Calculated properties

At the QSGW with the vertex level, Mg₅ZnO₆ in C2/m, #12 shows a band gap by QSGW with the vertex of 7.49 eV and a least direct gap by QSGW with the vertex of 8.00 eV. According to QSGW with the vertex, SrBeSbH in P3m1 has a band gap by QSGW with the vertex of 2.33 eV and a least direct gap by QSGW with the vertex of 3.16 eV. At the QSGW with the vertex level, 4H-Ge in P6₃/mmc, #194 shows a band gap by QSGW with the vertex of 0.65 eV and a least direct gap by QSGW with the vertex of 0.65 eV. According to QSGW with the vertex, Li₃VO₄ in Pmn2₁, #31 has a band gap by QSGW with the vertex of 7.52 eV and a least direct gap by QSGW with the vertex of 7.58 eV. In experiments on Li3VO4 (Pmn21), the optical gap is 3.87 eV (single crystal, UV-visible transmission edge).